Computed values

* vacancy-ordered double perovskite rubidium hexaiodoplatinate, +3% (001) biaxial strain: DFT-r2SCAN atomic volume 41.8 A^3/atom; vs expt.: unstrained Rb2PtI6 (Fm-3m): volume = 39.20 Å³/atom (diffraction)
* layered alpha-lithium aluminum oxide, -1.2% (0001) biaxial strain: SevenNet-l3i5 (machine-learned potential) atomic volume 8.1 A^3/atom; vs expt.: unstrained LiAlO2 (P41212): volume = 10.52 Å³/atom (diffraction)
* pyrochlore yttrium hafnate: MACE-MPA-0+D3(BJ) (machine-learned potential) atomic volume 13.0 A^3/atom
* Ba₂ZrNbO₆ in P4/mmm, under uniaxial strain of -4.5% in the [001] direction: PET-MAD-S 1.6 (machine-learned potential) atomic volume 14.0 A^3/atom
* InGaPSb in P3m1: PET-OMAD-S (machine-learned potential) atomic volume 26.8 A^3/atom
* NiIn₄ in Ccce, +2% (001) biaxial strain: DFT-PBE atomic volume 24.6 A^3/atom
* Sr₂FeNiO₆ in P4/mmm: MACE-MPA-0 (machine-learned potential) atomic volume 12.0 A^3/atom
* Li₂NbSe₂ in Fmm2: SevenNet-0 (machine-learned potential) atomic volume 21.3 A^3/atom
* SrAl₂ZrO₆ in P4/mmm: SevenNet-l3i5 (machine-learned potential) atomic volume 10.3 A^3/atom
* KInOSe in Pmm2: MACE-MPA-0 (machine-learned potential) atomic volume 26.3 A^3/atom
* tetragonal BaC2 in I4/mmm: PET-OMAD-S (machine-learned potential) atomic volume 22.3 A^3/atom
* rock-salt barium selenide, P = 1.5 GPa: DFT-r2SCAN atomic volume 35.8 A^3/atom; vs expt.: BaSe (Fm-3m) at ambient pressure: volume = 35.94 Å³/atom (diffraction)